Computed values

formula	symmetry	expt.	functional	remark	result
Fe<sub>9</sub>CoPt<sub>2</sub>	No. 10	-	MACE-MPA-0 (machine-learned potential)	-	Hill-averaged shear modulus G<sub>H</sub> 72.77 GPa; VRH Young's modulus 195.4 GPa; Voigt-Reuss-Hill Poisson ratio ν<sub>VRH</sub> 0.343
Ga<sub>2</sub>CS	No. 160	-	PET-OMAD-S (machine-learned potential)	-	Hill-averaged shear modulus G<sub>H</sub> 57.14 GPa; VRH Young's modulus 141.8 GPa; single-crystal elastic constant C11 211.9 GPa; single-crystal elastic constant C12 58.36 GPa; single-crystal elastic constant C13 35.12 GPa; single-crystal elastic constant C33 154.6 GPa
Hg<sub>3</sub>ZnSe<sub>2</sub>S<sub>2</sub>	No. 6	-	DFT (PBEsol)	doubtful	Hill-averaged shear modulus G<sub>H</sub> 17.37 GPa; VRH Young's modulus 47.42 GPa; Voigt-Reuss-Hill Poisson ratio ν<sub>VRH</sub> 0.365; aggregate compressional wave velocity V<sub>P</sub> 3.359 km/s; transverse elastic wave velocity in the polycrystal 1.549 km/s; elastic Debye temperature θ<sub>D</sub> 176.5 K
Ta<sub>2</sub>NbGe<sub>6</sub>	No. 21	-	PET-MAD-S 1.6 (machine-learned potential)	-	Hill-averaged shear modulus G<sub>H</sub> 115.6 GPa; VRH Young's modulus 271.9 GPa; highest phonon frequency at q = 0 for the cell used in the calculation 252.3 cm⁻¹; ΔH<sub>mix</sub> relative to TaGe<sub>2</sub> (P6222) and NbGe<sub>2</sub> (P6222) -0.584 meV per atom
In2Hf2O7	C2/m	-	SevenNet-l3i5 (machine-learned potential)	doubtful: the cell is unstable against strain in DFT	Hill-averaged shear modulus G<sub>H</sub> 28.73 GPa; VRH Young's modulus 79.09 GPa; Voigt-Reuss-Hill Poisson ratio ν<sub>VRH</sub> 0.376; aggregate compressional wave velocity V<sub>P</sub> 4.630 km/s; transverse elastic wave velocity in the polycrystal 2.061 km/s; elastic Debye temperature θ<sub>D</sub> 277.1 K
VNbO4	Imm2	-	MACE-MPA-0 (machine-learned potential)	-	Hill-averaged shear modulus G<sub>H</sub> 19.82 GPa; VRH Young's modulus 56.29 GPa; Voigt-Reuss-Hill Poisson ratio ν<sub>VRH</sub> 0.420; aggregate compressional wave velocity V<sub>P</sub> 6.878 km/s; transverse elastic wave velocity in the polycrystal 2.557 km/s; elastic Debye temperature θ<sub>D</sub> 324.0 K
ordered SnSe<sub>1.25</sub>S<sub>0.75</sub>	No. 8	-	DFT (PBE)	-	Hill-averaged shear modulus G<sub>H</sub> 21.02 GPa; VRH Young's modulus 52.07 GPa; highest phonon frequency at q = 0 for the cell used in the calculation 283.9 cm⁻¹; ΔH<sub>mix</sub> relative to SnS<sub>2</sub> (Fd-3m) and SnSe<sub>2</sub> (Fd-3m) 3.773 meV per atom; Voigt-Reuss-Hill Poisson ratio ν<sub>VRH</sub> 0.239; aggregate compressional wave velocity V<sub>P</sub> 3.502 km/s
Sn<sub>3</sub>S<sub>5</sub>Se	No. 146	-	PET-OMat-S+D3(BJ) (machine-learned potential)	-	Hill-averaged shear modulus G<sub>H</sub> 16.23 GPa; VRH Young's modulus 40.70 GPa; single-crystal elastic constant C11 123.2 GPa; single-crystal elastic constant C12 33.61 GPa; single-crystal elastic constant C13 12.50 GPa; single-crystal elastic constant C33 13.20 GPa
ordered RuGe<sub>0.5</sub>Si<sub>0.5</sub>	No. 4	-	DFT (PBE)	-	Hill-averaged shear modulus G<sub>H</sub> 89.95 GPa; VRH Young's modulus 232.9 GPa
Ta<sub>4</sub>Nb<sub>4</sub>C<sub>5</sub>P<sub>3</sub>	No. 8	-	PET-OMat-S (machine-learned potential)	-	Hill-averaged shear modulus G<sub>H</sub> 80.43 GPa; VRH Young's modulus 213.8 GPa; highest phonon frequency at q = 0 for the cell used in the calculation 532.8 cm⁻¹; ΔH<sub>mix</sub> relative to TaNbP<sub>2</sub> (Pmm2) and TaNbC<sub>2</sub> (Pmm2) 176.6 meV per atom
TaNbAsP	No. 7	-	PET-OMat-S (machine-learned potential)	-	Hill-averaged shear modulus G<sub>H</sub> 98.61 GPa; VRH Young's modulus 250.4 GPa; Voigt-Reuss-Hill Poisson ratio ν<sub>VRH</sub> 0.270
TaSiC<sub>2</sub>	No. 160	-	PET-MAD-S 1.6 (machine-learned potential)	-	Hill-averaged shear modulus G<sub>H</sub> 107.2 GPa; VRH Young's modulus 274.2 GPa; single-crystal elastic constant C11 370.8 GPa; single-crystal elastic constant C12 91.28 GPa; single-crystal elastic constant C13 134.1 GPa; single-crystal elastic constant C33 413.0 GPa
zinc blende CdSe	No. 216	CdSe (F-43m): Young's modulus = 53 GPa (film, on GaSb (211)B substrate, nanoindentation); CdSe (P63mc): shear modulus = 15.29 GPa (polycrystal, 295 K, from pulse-echo speeds of sound), Poisson's ratio = 0.37	DFT-LDA	-	Hill-averaged shear modulus G<sub>H</sub> 16.52 GPa; VRH Young's modulus 45.27 GPa; single-crystal elastic constant C11 70.99 GPa; single-crystal elastic constant C12 51.95 GPa; single-crystal elastic constant C44 23.88 GPa; Voigt-Reuss-Hill Poisson ratio ν<sub>VRH</sub> 0.371
TaRuN	No. 129	-	PET-OMat-S (machine-learned potential)	-	Hill-averaged shear modulus G<sub>H</sub> 161.3 GPa; VRH Young's modulus 407.1 GPa; single-crystal elastic constant C11 493.2 GPa; single-crystal elastic constant C12 244.9 GPa; single-crystal elastic constant C13 158.6 GPa; single-crystal elastic constant C33 465.9 GPa
Sc2AlInGa2N6	C2	-	SevenNet-l3i5 (machine-learned potential)	-	Hill-averaged shear modulus G<sub>H</sub> 85.70 GPa; VRH Young's modulus 222.3 GPa; highest phonon frequency at q = 0 for the cell used in the calculation 651.4 cm⁻¹; ΔH<sub>mix</sub> relative to Sc<sub>2</sub>AlIn<sub>3</sub>N<sub>6</sub> (C2/m) and Sc<sub>2</sub>AlGa<sub>3</sub>N<sub>6</sub> (C2/m) 15.88 meV per atom; Voigt-Reuss-Hill Poisson ratio ν<sub>VRH</sub> 0.297; aggregate compressional wave velocity V<sub>P</sub> 7.128 km/s
Ca<sub>2</sub>F<sub>3</sub>Cl	No. 160	-	PET-MAD-S 1.6 (machine-learned potential)	-	Hill-averaged shear modulus G<sub>H</sub> 25.58 GPa; VRH Young's modulus 65.97 GPa; single-crystal elastic constant C11 98.47 GPa; single-crystal elastic constant C12 37.81 GPa; single-crystal elastic constant C13 34.25 GPa; single-crystal elastic constant C33 68.91 GPa
Al<sub>6</sub>P<sub>3</sub>As<sub>2</sub>Sb	No. 5	-	SevenNet-0 (machine-learned potential)	-	Hill-averaged shear modulus G<sub>H</sub> 33.79 GPa; VRH Young's modulus 88.68 GPa; Voigt-Reuss-Hill Poisson ratio ν<sub>VRH</sub> 0.312; Vickers hardness H<sub>V</sub> from an empirical formula 5.103 GPa; aggregate compressional wave velocity V<sub>P</sub> 6.230 km/s; transverse elastic wave velocity in the polycrystal 3.256 km/s
GaSb-I	-	shear modulus = 35.4 GPa (zincblende, isotropic polycrystal average), Young's modulus = 88 GPa (zincblende, isotropic polycrystal average), C11 = 88.5 GPa (cubic, 298 K), C12 = 41.43 GPa (zinc blende), C44 = 43.2 GPa (ZnS type, single crystal, adiabatic), Poisson's ratio = 0.248 (isotropic average of measured elastic constants)	DFT (PBEsol)	-	Hill-averaged shear modulus G<sub>H</sub> 30.98 GPa; VRH Young's modulus 77.33 GPa; single-crystal elastic constant C11 80.30 GPa; single-crystal elastic constant C12 36.59 GPa; single-crystal elastic constant C44 39.14 GPa; Voigt-Reuss-Hill Poisson ratio ν<sub>VRH</sub> 0.248
Hf<sub>3</sub>S<sub>5</sub>Se	No. 8	-	PET-OMat-S+D3(BJ) (machine-learned potential)	-	Hill-averaged shear modulus G<sub>H</sub> 26.25 GPa; VRH Young's modulus 64.07 GPa
MgGe<sub>2</sub>O<sub>5</sub>	No. 63	-	DFT (r2SCAN)	-	Hill-averaged shear modulus G<sub>H</sub> 81.78 GPa; VRH Young's modulus 214.2 GPa; Voigt-Reuss-Hill Poisson ratio ν<sub>VRH</sub> 0.310; aggregate compressional wave velocity V<sub>P</sub> 7.783 km/s; transverse elastic wave velocity in the polycrystal 4.085 km/s; elastic Debye temperature θ<sub>D</sub> 619.8 K
InGa<sub>3</sub>Al<sub>2</sub>P<sub>6</sub>	No. 5	-	GFN1-xTB (tight binding)	-	Hill-averaged shear modulus G<sub>H</sub> 36.28 GPa; VRH Young's modulus 93.08 GPa; Voigt-Reuss-Hill Poisson ratio ν<sub>VRH</sub> 0.283; Vickers hardness H<sub>V</sub> from an empirical formula 5.479 GPa; aggregate compressional wave velocity V<sub>P</sub> 5.881 km/s; transverse elastic wave velocity in the polycrystal 3.237 km/s
ordered Hf<sub>0.75</sub>Zr<sub>0.25</sub>N	No. 44	-	PET-MAD-S 1.6 (machine-learned potential)	-	Hill-averaged shear modulus G<sub>H</sub> 174.9 GPa; VRH Young's modulus 413.4 GPa; Voigt-Reuss-Hill Poisson ratio ν<sub>VRH</sub> 0.182
Sc<sub>2</sub>InAl<sub>2</sub>N<sub>5</sub>	No. 166	-	DFT (PBEsol)	-	Hill-averaged shear modulus G<sub>H</sub> 133.3 GPa; VRH Young's modulus 332.7 GPa; single-crystal elastic constant C11 422.6 GPa; single-crystal elastic constant C12 138.3 GPa
Au<sub>2</sub>As<sub>2</sub>P	No. 12	-	PET-OMat-S (machine-learned potential)	-	Hill-averaged shear modulus G<sub>H</sub> 21.51 GPa; VRH Young's modulus 58.08 GPa; highest phonon frequency at q = 0 for the cell used in the calculation 383.0 cm⁻¹; ΔH<sub>mix</sub> relative to Au<sub>2</sub>P<sub>3</sub> (C2/m) and Au<sub>2</sub>As<sub>3</sub> (C2/m) 56.96 meV per atom; Voigt-Reuss-Hill Poisson ratio ν<sub>VRH</sub> 0.350; aggregate compressional wave velocity V<sub>P</sub> 3.286 km/s